When Ti3C2 MXene in P63/mmc (at 6 GPa) is calculated with PBEsol (remark: doubtful), the electronic density of states near the Fermi level (within about 0.2 eV) is 0.277 states/eV per atom.
When a nanosheet of VSn3S8 (+3% biaxial strain in its plane) is calculated with SevenNet-0 (machine-learned potential), the strain energy Es is 14.06 meV/atom and the average in-plane stress (tensile positive) is 1.857 N/m.
We ran PET-OMat-S (machine-learned potential) on rocksalt gadolinium nitride (-1% biaxial strain in the (110) plane) and found that its frequency of the lowest Γ-point optical mode (negative values denote imaginary frequencies) is 52.98 cm^-1.
When ZrCrN2 in P-6m2 (on the lattice of ZrMoN2) is calculated with PW91 (remark: doubtful), the electronic density of states near the Fermi level (within about 0.2 eV) is 0.461 states/eV per atom and the Fermi velocity averaged over the Fermi surface is 1.613 10⁵ m/s.
When ordered Sn0.875Ge0.125 in P-43m (+1.5% biaxial strain in the (110) plane, other dimensions held) is calculated with LDA, the computed band gap Eg is 0.0 eV.
When ZrWO5 in Pmn21 is calculated with PBEsol, the reciprocal of the direction-averaged inverse hole effective mass is 2.712 m_e.
We ran PBE on a sheet of Sn2VSe6 (+0.75% biaxial strain in its plane) and found that its avg. NN distance rNN is 2.607 Å, its out-of-plane distance between the outermost atoms is 3.274 Å, its shortest bond length from Se to its first coordination sphere is 2.504 Å and its maximum first-shell bond length around selenium is 2.792 Å.
When SnSi3Ge4 in P-43m (-2% biaxial strain in the (001) plane) is calculated with GFN1-xTB (tight binding), the cell volume per atom is 24 Å³ per atom.
We ran PET-OMat-S (machine-learned potential) on Hf4Nb in P-3m1 and found that its ΔHf is 0.1 eV per atom.
We ran SevenNet-l3i5 (machine-learned potential) on TaIrCoNi in Pmmm (remark: without LO-TO splitting) and found that its highest optical phonon frequency at Γ is 227 cm^-1.
In the lab, ZrN (Fm-3m) shows a bulk modulus of 216 GPa (single crystal, from measured single-crystal elastic constants). We ran PET-OMat-S (machine-learned potential) on zirconium nitride in P63/mmc and found that its bulk modulus B is 230 GPa.
When HgCd2S2Se in P3m1 is calculated with PBEsol, the mass per unit volume is 6.042 g/cm3, the avg. NN distance rNN is 2.551 Å, the a-axis length is 4.188 Å, the unit-cell edge length c is 10.28 Å and the average Hg-site bond length (4 nearest neighbors) is 2.606 Å.
When ordered In0.5Ga0.5Te in R3m is calculated with PBE+D4, the ΔHf is -0.3 eV per atom.
We ran WC on TiNbGeSi3 in C2 (+1% uniaxial strain along [100]) (remark: doubtful: it includes the strain energy of another functional's geometry) and found that its strain energy Es is 0.829 meV/atom.
We ran PBE+D3(BJ) on Mg3ZnO4 in R-3m (+1% uniaxial strain along [11-20], other dimensions held) and found that its strain energy Es is 0.815 meV/atom and its uniaxial stress (tension positive) is 3.147 GPa.
When CaPt5 in P6/mmm is calculated with PBE, the electronic density of states near the Fermi level (within about 0.2 eV) is 0.614 states/eV per atom.